## chalcopyrite-type SnZnSb₂
DFT (LDA) results
lattice parameter a: 6.209 angstrom
lattice parameter c: 12.484 angstrom
experiment: a = 6.273, c = 12.546 Å (chalcopyrite, 298 K)

## D022 TaPd3 (space group I4/mmm)
DFT (r2SCAN) results
cohesive energy: 5.55 eV atom⁻¹

## orthoferrite YbFeO3 (space group Pnma)
DFT-PBEsol results
theoretical band-gap energy: 0.00 eV
experiment: optical gap = 2.1 eV (orthorhombic)

## cubic TlI
PET-OMAD, harmonic, on a structure that the potential relaxed and DFT didn't results
zone-centre transverse optical phonon frequency: 30.0 cm⁻¹
experiment: zone-centre TO phonon = 52 cm⁻¹ (CsCl type)

## Nb₂Cs₃AsSe₁₁ (space group #9)
DFT-PBE results
average volume per atom: 34.4 Å³/atom
experiment: volume = 31.08 Å³/atom (diffraction)

## YNiGe₃ (yttrium nickel germanide) (space group #65)
revPBE results
formation enthalpy: -0.56 eV atom⁻¹

## bismuthinite (Bi2S3) (space group Pnma), on the r2SCAN+rVV10 structure
RPA results
remark: Reuss's bound; only a stand-in for this quantity
bulk modulus B_0: 36 GPa
experiment: bulk modulus = 36.6 GPa

## scheelite-type NaIO₄
PBE0 results
remark: of the electrons alone, at long wavelengths
refr. index: 1.65
birefringence magnitude: 0.0364
experiment: refractive index = 1.705 (H0_4, tetragonal, at 589 nm, in the basal plane)

## Sn₄As₃ (tin arsenide) (space group #166)
AM05 results
formation enthalpy: -0.09 eV atom⁻¹

## LaFe4Sb12 (space group Im-3)
vdW-DF3-opt2 results
spin moment of iron: 0.29 μ_B

## full-Heusler MnRu₂Ge
rev-vdW-DF2 results
formation enthalpy: -0.23 eV atom⁻¹

## skutterudite CoP₃, single point on the r2SCAN geometry
HSE06 with spin-orbit coupling results
theoretical band-gap energy: 0.16 eV
experiment: optical gap = 0.45 eV (at an unstated temperature)

## CsYCdSe₃ (cesium yttrium cadmium selenide) (space group #63)
DFT-PBE results
lattice parameter a: 4.303 angstrom
lattice constant b: 16.362 angstrom
lattice parameter c: 11.199 angstrom
experiment: a = 4.239, b = 15.819, c = 11.064 Å (153 K, diffraction, on the paper's own axes)

## B33 PtHf (space group #63)
PET-MAD (a learned potential that was trained on r2SCAN), at its own relaxed structure and not DFT's results
formation enthalpy: -1.22 eV atom⁻¹
experiment: formation enthalpy = -226 kJ/mol (experimental value quoted from Gachon et al.)

## 2H-WSe2 (space group P63/mmc)
r2SCAN-L results
remark: without LO-TO splitting
highest-frequency Γ mode without LO–TO splitting: 300 cm⁻¹
experiment: highest zone-centre phonon = 310 cm⁻¹ (resonant Raman scattering)

## SrN₂O₆ (space group #205), single point on the r2SCAN geometry
r2SCAN with independent particles and r2SCAN's gap, at 589 nm results
refr. index: 1.76
birefringence magnitude: 0.000
experiment: refractive index = 1.5878 (cubic, at 589 nm)